DFT results

CoPS₃ (cobalt thiophosphate) (C2/m) was studied in r2SCAN+rVV10, where its V/N equals 17.4 Å³ per atom. Within PET-OMAD-S (machine-learned potential), Mg4IrPtAl2 (P-6m2) is found to have a V/N of 17.4 Å³ per atom. Within HSE06+BSE, tetragonal potassium metaniobate (+1% biaxial strain parallel to (110)) is found to have a binding energy E_bind of the lowest momentum-direct exciton of 0.495 eV, an E_X (lowest bright state) of 3.313 eV and a n at 589 nm including e–h interaction of 2.377. Measurements on unstrained KNbO3 (Amm2) find a refractive index of 2.33 (at 633 nm). Within r2SCAN, Pd₂Te (P6₃/mmc) is found to have a near-Fermi-level density of states (DOS, window half-width ≈ 0.2 eV) of 0.592 states/eV per atom. Within Stillinger-Weber (force field), ordered Hg₀.₅Cd₀.₅S (R3m) is found to have a V/N of 25.0 Å³ per atom. NiPt₂Fe (P4/mmm) (+1.5% biaxial strain parallel to (001)) was studied in WC, where its net spin moment equals 1.21 μB per atom. Within PBE0-1/3, Mg2AgH5 (Cmcm) (remark: without LO-TO splitting) is found to have a highest optical phonon frequency at Γ of 1740 1/cm. Within DD-r2SCANH, 4H-carborundum ([11̄00]–[0001] shear strain: +2.4%) is found to have a calculated energy band gap of 3.33 eV. As measured, unstrained SiC (4H, P63mc) has a band gap of 3.3 eV (indirect). laitakarite (Bi4Se3) (R-3m) (+2.4% uniaxial strain along [0001]) was studied in rVV10, where its V/N equals 32.2 Å³ per atom. As measured, unstrained Bi4Se3 (R-3m) has a volume of 30.08 Å³/atom (diffraction). Within r2SCAN+rVV10, Sr4CoNi3Ga8 (Cm) is found to have a V/N of 19.7 Å³ per atom. Ti₃Y₅N₈ (R3̄m) (C2/m configuration, 50% heteroatomic pairs) was studied in LDA (remark: doubtful: it includes the strain energy of another functional's geometry), where its energy relative to the ordered R3̄m structure equals -0.047 meV per atom. RaN2 (C2/c) (-0.75% biaxial strain in the (010) plane) was studied in r2SCAN, where its cell length a equals 7.297 Å, its unit-cell edge length b equals 4.556 Å, its length of lattice vector c equals 7.482 Å, its density equals 7.023 g cm⁻³, its mean NN distance equals 1.733 Å and its shortest bond length from Ra to its first coordination sphere equals 2.739 Å.